At the non-SCC DFTB (tight binding) level, orthorhombic tridymite (silicon(IV) oxide) (C2221, No. 20) shows a volume of 13.9 Å³/atom. In experiments on it, the volume is 15.08 Å³/atom (diffraction).

At the GGA-PBEsol level, Ba2O9SrTi3 (P3m1, No. 156) shows a volume of 12.5 Å³/atom.

At the r2SCAN meta-GGA level, SiSn (Imm2, No. 44) shows a volume of 28.6 Å³/atom.

At the DFT-LDA level, Cu2ScY (P4/mmm, No. 123) shows a volume of 17.7 Å³/atom.